Computed values

- SrLaAg2Sn2 in P-3m1: DFT-PBEsol average volume per atom 26.5 A^3/atom
- HfNbSi4C6 in Cm: DFT-r2SCAN lowest optical phonon frequency at Γ (imaginary shown as negative) 118.6 1/cm
- CoNi4Al5 in P4/mmm: DFT-r2SCAN unit-cell parameter a 2.846 angstrom, lattice constant c 14.38 angstrom, volumetric mass density 6.113 g/cm³, average nearest-neighbour interatomic distance 2.470 angstrom
- NiGaSn in F-43m: PET-OMAD-S (machine-learned potential) bulk modulus B 101 GPa
- Zr2MgAl in Pmmm, on the lattice of Zr2ZnAl: SCAN DOS within ~0.2 eV of EF 0.665 states/eV per atom, average electron speed at the Fermi level 3.705 10⁵ m/s
- Pb4ZnS5 in I4: DFT-PBEsol average electron effective mass 0.24 m₀
- ZrTiPd in P4/nmm: MACE-MPA-0 (machine-learned potential) average volume per atom 18.2 A^3/atom
- ordered Cd0.4Hg0.4Zn0.2Te in R3m: PET-OMat-S (machine-learned potential) lowest optical phonon frequency at Γ (imaginary shown as negative) 19.46 1/cm, directionally averaged lattice thermal conductivity κL at 300 K 1.347 W m⁻¹ K⁻¹, phonon thermal conductivity perpendicular to the c-axis at 300 K 1.476 W m⁻¹ K⁻¹, c-axis lattice thermal conductivity at 300 K 1.090 W m⁻¹ K⁻¹, directionally averaged lattice thermal conductivity at 300 K without isotope scattering 1.355 W m⁻¹ K⁻¹
- SrCd4Se2S3 in Immm: DFT-PBEsol (remark: doubtful: the gap is so narrow that the bands may be inverted) average electron effective mass 0.35 m₀
- HgZn2S2Se in Cm: DFT-r2SCAN average volume per atom 22.5 A^3/atom
- ZrAgSn in F-43m: DFT-HSE06 DOS within ~0.2 eV of EF 0.529 states/eV per atom, average electron speed at the Fermi level 5.486 10⁵ m/s, Voigt–Reuss–Hill shear modulus 34.09 GPa, aggregate Young's modulus Y (VRH) 92.10 GPa, elastic stiffness constant C11 132.1 GPa, elastic stiffness constant C12 88.46 GPa
- Ba2SbNbO6 in C2/m: DFT-PBEsol (remark: without LO-TO splitting) highest optical phonon frequency at Γ 722 1/cm
- CaLaNiCu in Amm2, -4.5% uniaxial strain along [001], other dimensions held: r2SCAN+SOC DOS within ~0.2 eV of EF 0.704 states/eV per atom, average electron speed at the Fermi level 3.639 10⁵ m/s
- Ag2ZnSiS2TeSe in Cm: rev-vdW-DF2 (remark: doubtful: the gap is so narrow that the bands may be crossed or inverted) computed energy band gap 0.10 eV
- SrNiF6 in R-3m, at 4 GPa: DFT-HSE06 average volume per atom 11.7 A^3/atom [measured: SrNiF6 (R-3m) at ambient pressure: volume = 12.02 Å³/atom (diffraction)]
- Cu2Co2PtNi in P4/mmm, +1% biaxial strain parallel to (001): DFT-HSE06 (remark: doubtful; without LO-TO splitting) highest optical phonon frequency at Γ 235 1/cm
- RbAgSe in P6_3/mmc: GAM (remark: doubtful: the gap is so narrow that the bands may be inverted) average electron effective mass 0.05 m₀
- Ca4AsS2Cl in I4/mmm: mTASK computed direct band gap 2.953 eV
- A15 trichromium silicide, -2.4% biaxial strain parallel to (110): DFT-r2SCAN volumetric mass density 7.023 g/cm³, average nearest-neighbour interatomic distance 2.274 angstrom, shortest Si–X distance (X in the first shell) 2.455 angstrom, longest center-to-vertex distance in the Si coordination polyhedron 2.531 angstrom, strain perpendicular to the (110) plane 1.644 % [measured: unstrained Cr3Si (Pm-3n): density = 6.45 g/cm³]
- thallium cobalt trichloride in P6_3/mmc, -1.6% biaxial strain parallel to (10-10): DFT-r2SCAN maximum spin magnetic moment on a single atom 2.603 μ_B
- ordered Nb0.5Ta0.5Mo2 in Cmmm: PET-MAD-S 1.6 (machine-learned potential) E_form -0.12 eV/atom
- InGa3AlAs5 in R3m: GFN1-xTB (tight binding) lowest optical phonon frequency at Γ (imaginary shown as negative) 22.31 1/cm
- ordered Ba0.5Sr0.5SnTe2 in P2/m: WC (remark: doubtful: it includes the strain energy of another functional's geometry) E_form -0.96 eV/atom
- Nb7Ir in I4/mmm, constrained to the V7Ir lattice: DFT (LDA) DOS within ~0.2 eV of EF 0.581 states/eV per atom